{"formula": "trigonal CdF₆NaRb", "sg": "P312", "xc": "DFT-LDA", "remark": "doubtful: it relaxed to a cell whose proportions differ from the given one's by over 8%", "elastic tensor component C33 [GPa]": 26.90, "elastic tensor component C44 [GPa]": 17.47, "Poisson's ratio (Hill)": 0.400, "polycrystalline longitudinal sound velocity [km s⁻¹]": 3.231, "polycrystalline transverse sound velocity [km s⁻¹]": 1.317, "ΘD (elastic) [K]": 172.7}
{"formula": "YVO4", "sg": "I41/amd", "xc": "DFT (PBEsol)", "elastic tensor component C33 [GPa]": 317.5, "elastic tensor component C44 [GPa]": 45.84, "Poisson's ratio (Hill)": 0.337, "polycrystalline longitudinal sound velocity [km s⁻¹]": 6.922, "polycrystalline transverse sound velocity [km s⁻¹]": 3.434, "ΘD (elastic) [K]": 486.1, "lab value": "C33 313.7 GPa (zircon, 300 K, ultrasonic), C44 48.2 GPa (zircon, 300 K, ultrasonic); YVO4 (I41/amd): Poisson's ratio 0.33 (single crystal, Nd-doped)"}
{"formula": "trigonal Cd₂HgTe₄Zn", "sg": "P3m1", "xc": "DFT-LDA", "elastic tensor component C33 [GPa]": 85.91, "elastic tensor component C44 [GPa]": 13.63, "Poisson's ratio (Hill)": 0.344, "polycrystalline longitudinal sound velocity [km s⁻¹]": 3.255, "polycrystalline transverse sound velocity [km s⁻¹]": 1.586, "ΘD (elastic) [K]": 167.0}
{"formula": "rhombohedral LaS₂Sc", "sg": "R3m", "xc": "DFT (PBEsol)", "elastic tensor component C33 [GPa]": 165.6, "elastic tensor component C44 [GPa]": 71.47, "orientationally averaged unscreened plasma frequency [eV]": 2.783, "Drude plasma frequency for light polarized in the basal plane [eV]": 3.081, "c-axis unscreened plasma energy [eV]": 2.064, "directionally averaged resistivity–mean free path product [10⁻¹⁶ Ω m²]": 30.94}
{"formula": "rhombohedral Cd₂Li₂PSb", "sg": "R3m", "xc": "DFT (r2SCAN)", "elastic tensor component C33 [GPa]": 98.92, "elastic tensor component C44 [GPa]": 29.72, "Poisson's ratio (Hill)": 0.245, "polycrystalline longitudinal sound velocity [km s⁻¹]": 4.224, "polycrystalline transverse sound velocity [km s⁻¹]": 2.456, "ΘD (elastic) [K]": 290.4}
{"formula": "4H-SiC", "sg": "P63mc", "case": "started as P63mc", "xc": "DFT (PBEsol)", "elastic tensor component C33 [GPa]": 545.8, "elastic tensor component C44 [GPa]": 157.0, "Poisson's ratio (Hill)": 0.172, "empirical-model Hv [GPa]": 28.09, "polycrystalline longitudinal sound velocity [km s⁻¹]": 12.09, "polycrystalline transverse sound velocity [km s⁻¹]": 7.606, "lab value": "C33 547 GPa (4H, 298 K, Brillouin scattering), C44 169 GPa (hexagonal (4H, 6H), single crystal, one value given for both 4H and 6H), Poisson's ratio 0.14 (4H), Knoop hardness 23.9 GPa (4-layer polytype, ceramic, 300 g load, mixed 4H/6H, powder with 0.98 wt% O, 3.12 g/cm3), longitudinal speed of sound 13.5 km/s (4H); SiC (phase not stated): transverse speed of sound 7.27 km/s (approximate)"}
{"formula": "tetragonal Cl₅Cs₂Ga", "sg": "I4mm", "xc": "DFT (PBEsol)", "elastic tensor component C33 [GPa]": 17.39, "elastic tensor component C44 [GPa]": 7.20, "Poisson's ratio (Hill)": 0.305, "polycrystalline longitudinal sound velocity [km s⁻¹]": 2.345, "polycrystalline transverse sound velocity [km s⁻¹]": 1.241, "ΘD (elastic) [K]": 128.2}
{"formula": "tetragonal AgAlCa₂S₄", "sg": "I-42m", "xc": "DFT (PBEsol)", "elastic tensor component C33 [GPa]": 63.96, "elastic tensor component C44 [GPa]": 1.63, "maximum phonon frequency at Γ (simulation cell) [cm^-1]": 410.7, "Poisson's ratio (Hill)": 0.454, "polycrystalline longitudinal sound velocity [km s⁻¹]": 4.557, "polycrystalline transverse sound velocity [km s⁻¹]": 1.323}
{"formula": "hexagonal BaNi₂Pt₃", "sg": "P6/mmm", "xc": "DFT (PBEsol)", "elastic tensor component C33 [GPa]": 279.6, "elastic tensor component C44 [GPa]": 77.70, "Poisson's ratio (Hill)": 0.301, "polycrystalline longitudinal sound velocity [km s⁻¹]": 4.381, "polycrystalline transverse sound velocity [km s⁻¹]": 2.338, "ΘD (elastic) [K]": 302.2}
{"formula": "trigonal Au₂BaLaSn₂", "sg": "P-3m1", "xc": "DFT (PBEsol)", "elastic tensor component C33 [GPa]": 58.52, "elastic tensor component C44 [GPa]": 24.08, "Poisson's ratio (Hill)": 0.277, "polycrystalline longitudinal sound velocity [km s⁻¹]": 3.238, "polycrystalline transverse sound velocity [km s⁻¹]": 1.797, "ΘD (elastic) [K]": 197.2}
{"formula": "hexagonal N₂NbY", "sg": "P6₃/mmc", "xc": "hybrid DFT (HSE06)", "elastic tensor component C33 [GPa]": 551.6, "elastic tensor component C44 [GPa]": 179.0, "Poisson's ratio (Hill)": 0.219, "polycrystalline longitudinal sound velocity [km s⁻¹]": 8.237, "polycrystalline transverse sound velocity [km s⁻¹]": 4.941, "ΘD (elastic) [K]": 711.4}
{"formula": "MgCd4O5", "sg": "I-4", "xc": "DFT (PBEsol)", "elastic tensor component C33 [GPa]": 122.0, "elastic tensor component C44 [GPa]": 35.16, "Poisson's ratio (Hill)": 0.409, "polycrystalline longitudinal sound velocity [km s⁻¹]": 4.724, "polycrystalline transverse sound velocity [km s⁻¹]": 1.850, "ΘD (elastic) [K]": 252.3}
{"formula": "Zr4S2Se5Te", "sg": "P3m1", "xc": "rVV10", "elastic tensor component C33 [GPa]": 44.20, "elastic tensor component C44 [GPa]": 10.67, "Poisson's ratio (Hill)": 0.245}
{"formula": "tetragonal MoTa₃W₂", "sg": "P4/mmm", "xc": "DFT (PBEsol)", "elastic tensor component C33 [GPa]": 393.2, "elastic tensor component C44 [GPa]": 65.34, "Poisson's ratio (Hill)": 0.362, "polycrystalline longitudinal sound velocity [km s⁻¹]": 4.619, "polycrystalline transverse sound velocity [km s⁻¹]": 2.148, "ΘD (elastic) [K]": 283.1}
{"formula": "rhombohedral Pt₅Zn₃", "sg": "R-3m", "xc": "DFT (PBEsol)", "elastic tensor component C33 [GPa]": 366.1, "elastic tensor component C44 [GPa]": 73.51, "Poisson's ratio (Hill)": 0.331, "polycrystalline longitudinal sound velocity [km s⁻¹]": 4.484, "polycrystalline transverse sound velocity [km s⁻¹]": 2.256, "ΘD (elastic) [K]": 309.6}
{"formula": "trigonal HgSe₂Te₄Zn₅", "sg": "P3m1", "xc": "DFT (PBEsol)", "elastic tensor component C33 [GPa]": 102.3, "elastic tensor component C44 [GPa]": 18.24, "Poisson's ratio (Hill)": 0.314, "polycrystalline longitudinal sound velocity [km s⁻¹]": 3.650, "polycrystalline transverse sound velocity [km s⁻¹]": 1.902, "ΘD (elastic) [K]": 210.9}
{"formula": "rhombohedral CdInO₄Y", "sg": "R3m", "xc": "DFT (PBEsol)", "elastic tensor component C33 [GPa]": 185.1, "elastic tensor component C44 [GPa]": 26.46, "Poisson's ratio (Hill)": 0.401, "polycrystalline longitudinal sound velocity [km s⁻¹]": 5.244, "polycrystalline transverse sound velocity [km s⁻¹]": 2.135, "ΘD (elastic) [K]": 292.0}
{"formula": "K2InScS4", "sg": "P-3m1", "xc": "hybrid DFT (HSE06)", "elastic tensor component C33 [GPa]": 91.39, "elastic tensor component C44 [GPa]": 25.34, "Poisson's ratio (Hill)": 0.258, "polycrystalline longitudinal sound velocity [km s⁻¹]": 5.257, "polycrystalline transverse sound velocity [km s⁻¹]": 3.000, "ΘD (elastic) [K]": 346.6}
{"formula": "YAgSn", "sg": "P-6m2", "xc": "DFT (PBEsol)", "elastic tensor component C33 [GPa]": 102.0, "elastic tensor component C44 [GPa]": 54.48, "maximum phonon frequency at Γ (simulation cell) [cm^-1]": 179.0, "orientationally averaged unscreened plasma frequency [eV]": 2.095, "Drude plasma frequency for light polarized in the basal plane [eV]": 2.408, "c-axis unscreened plasma energy [eV]": 1.252}
{"formula": "tetragonal AuCu₅In₂", "sg": "I4/mmm", "xc": "DFT (PBEsol)", "elastic tensor component C33 [GPa]": 151.3, "elastic tensor component C44 [GPa]": 67.71, "Poisson's ratio (Hill)": 0.364, "polycrystalline longitudinal sound velocity [km s⁻¹]": 4.202, "polycrystalline transverse sound velocity [km s⁻¹]": 1.943, "ΘD (elastic) [K]": 267.8}
{"formula": "trigonal CaLa₂Te₃", "sg": "P-3m1", "xc": "hybrid DFT (HSE06)", "elastic tensor component C33 [GPa]": 71.35, "elastic tensor component C44 [GPa]": 41.39, "Poisson's ratio (Hill)": 0.287, "polycrystalline longitudinal sound velocity [km s⁻¹]": 3.793, "polycrystalline transverse sound velocity [km s⁻¹]": 2.074, "ΘD (elastic) [K]": 214.1}
{"formula": "GaInO₃ II", "xc": "DFT-LDA", "elastic tensor component C33 [GPa]": 302.8, "elastic tensor component C44 [GPa]": 97.39, "Poisson's ratio (Hill)": 0.325, "polycrystalline longitudinal sound velocity [km s⁻¹]": 6.718, "polycrystalline transverse sound velocity [km s⁻¹]": 3.421, "ΘD (elastic) [K]": 510.3}
{"formula": "trigonal AsIn₃P₂", "sg": "P-3m1", "xc": "DFT (PBEsol)", "elastic tensor component C33 [GPa]": 114.3, "elastic tensor component C44 [GPa]": 49.10, "orientationally averaged unscreened plasma frequency [eV]": 6.255, "Drude plasma frequency for light polarized in the basal plane [eV]": 6.251, "c-axis unscreened plasma energy [eV]": 6.264, "directionally averaged resistivity–mean free path product [10⁻¹⁶ Ω m²]": 10.74}
{"formula": "tetragonal PPdRu", "sg": "P4/nmm", "xc": "DFT (PBEsol)", "elastic tensor component C33 [GPa]": 284.9, "elastic tensor component C44 [GPa]": 8.88, "orientationally averaged unscreened plasma frequency [eV]": 4.319, "Drude plasma frequency for light polarized in the basal plane [eV]": 4.536, "c-axis unscreened plasma energy [eV]": 3.848, "directionally averaged resistivity–mean free path product [10⁻¹⁶ Ω m²]": 10.11}
{"formula": "tetragonal TaZn₃Zr₄", "sg": "P4/mmm", "xc": "DFT (PBEsol)", "elastic tensor component C33 [GPa]": 133.9, "elastic tensor component C44 [GPa]": 69.00, "Poisson's ratio (Hill)": 0.374}
{"formula": "tetragonal strontium aluminum niobate (Sr₂AlNbO₆)", "sg": "I4/m", "xc": "DFT (PBEsol)", "elastic tensor component C33 [GPa]": 309.9, "elastic tensor component C44 [GPa]": 75.59, "Poisson's ratio (Hill)": 0.282, "polycrystalline longitudinal sound velocity [km s⁻¹]": 7.349, "polycrystalline transverse sound velocity [km s⁻¹]": 4.051, "ΘD (elastic) [K]": 592.0}
{"formula": "Ir4SO3Cl4", "sg": "P3m1", "xc": "rVV10", "elastic tensor component C33 [GPa]": 40.20, "elastic tensor component C44 [GPa]": 15.78, "maximum phonon frequency at Γ (simulation cell) [cm^-1]": 465.8, "Poisson's ratio (Hill)": 0.299}
{"formula": "hexagonal C₂WZr", "sg": "P-6", "xc": "DFT (PBEsol)", "elastic tensor component C33 [GPa]": 574.1, "elastic tensor component C44 [GPa]": 116.2, "Poisson's ratio (Hill)": 0.343, "polycrystalline longitudinal sound velocity [km s⁻¹]": 6.125, "polycrystalline transverse sound velocity [km s⁻¹]": 2.998, "ΘD (elastic) [K]": 438.5}
{"formula": "trigonal HfOSTi", "sg": "P-3m1", "xc": "DFT (PBEsol)", "elastic tensor component C33 [GPa]": 285.7, "elastic tensor component C44 [GPa]": 106.6, "Poisson's ratio (Hill)": 0.306, "polycrystalline longitudinal sound velocity [km s⁻¹]": 5.723, "polycrystalline transverse sound velocity [km s⁻¹]": 3.028, "ΘD (elastic) [K]": 429.5}
{"formula": "tetragonal BaFLiS", "sg": "P4/nmm", "xc": "DFT (PBEsol)", "elastic tensor component C33 [GPa]": 61.63, "elastic tensor component C44 [GPa]": 34.13, "Poisson's ratio (Hill)": 0.257, "polycrystalline longitudinal sound velocity [km s⁻¹]": 4.548, "polycrystalline transverse sound velocity [km s⁻¹]": 2.602, "ΘD (elastic) [K]": 321.2}
{"formula": "hexagonal Ge₂Ni₃Sn", "sg": "P6/mmm", "xc": "DFT (PBEsol)", "elastic tensor component C33 [GPa]": 250.6, "elastic tensor component C44 [GPa]": 59.17, "Poisson's ratio (Hill)": 0.312, "polycrystalline longitudinal sound velocity [km s⁻¹]": 5.259, "polycrystalline transverse sound velocity [km s⁻¹]": 2.751, "ΘD (elastic) [K]": 374.8}
{"formula": "trigonal CdF₆RbY", "sg": "P312", "xc": "DFT (PBEsol)", "elastic tensor component C33 [GPa]": 20.58, "elastic tensor component C44 [GPa]": 10.43, "Poisson's ratio (Hill)": 0.322, "polycrystalline longitudinal sound velocity [km s⁻¹]": 3.209, "polycrystalline transverse sound velocity [km s⁻¹]": 1.646, "ΘD (elastic) [K]": 202.5}